## Ta6Au7C4 (R-3m, no. 166)
r2SCAN meta-GGA results
bulk elastic modulus: 203 GPa

## Ge2Sb (C2/m)
r2SCAN meta-GGA results
volumetric mass density: 5.32 g/cc
formation energy with respect to competing phases: 62 meV per atom
cohesive energy per atom: 3.37 eV per atom

## aluminum tantalate(01-11) surface (P3121, no. 152)
r2SCAN meta-GGA results
remark: perhaps lowered by a distortion
surface energy σ: 1.05 J m⁻²

## indium sulfide (Ia-3, no. 206)
r2SCAN+rVV10 results
formation energy per atom: -0.72 eV per atom
lab value: In2S3 (I41/amd): formation enthalpy = -360 kJ/mol (298 K, thermochemical tables)

## Mg7Zn8Os(CO3)16 (R-3)
r2SCAN meta-GGA results
bulk elastic modulus: 130 GPa

## GdCd5AlSn5Sb3As9 (P1)
HSEsol results
volume per atom: 28.4 A^3/atom

## BiMg16Zr7O32 (P2/m, no. 10)
HSE06 hybrid DFT results
theoretical band gap in the presence of spin-orbit coupling: 1.51 eV

## TlCuZrS3 (Cmcm, no. 63)
HSE06 hybrid DFT results
theoretical smallest valence-to-conduction band separation at the same k-point: 1.57 eV
theoretical band gap in the presence of spin-orbit coupling: 1.54 eV

## bayerite (aluminum hydroxide)
r2SCAN+D4 results
bulk elastic modulus: 62 GPa
lab value: Al(OH)3 (phase not stated): bulk modulus = 49 GPa

## Hf2TiO3N2 (Cmc21, no. 36)
r2SCAN meta-GGA results
shear modulus of elasticity: 80 GPa
E: 210 GPa

## GaAl(BO3)2 (R-3, no. 148)
r2SCANh results
theoretical electronic band gap: 6.97 eV

## Ta9W12SnBi (P4/nmm, no. 129)
r2SCAN meta-GGA results
net magnetization: 0.00 μB/atom